* wurtzite CuCl (P63mc, hexagonal), (0001) in-plane biaxial strain of -0.5%: GGA-PBE (remark: without LO-TO splitting) top optical phonon 250 cm-1; vs measured: unstrained CuCl (F-43m): highest zone-centre phonon = 173 cm⁻¹ (single crystal, 80 K, Raman)
* cubic SnRb2Br6, (110) in-plane biaxial strain of +1%, no out-of-plane cell relaxation: GGA-PBE energy relative to the unstrained cell 0.360 meV/atom, mean in-plane stress, positive in tension 0.204 GPa
* Nb2SSe2Te (P3m1, trigonal), P3m1-type order, 8% pairs of dissimilar atoms: r2SCAN+D3(BJ) volume 22.6 Å³/atom
* Mg2SSe (P-4m2, tetragonal), ε_[001] = +1.6%, uniaxial: GGA-PBEsol calculated band gap 2.67 eV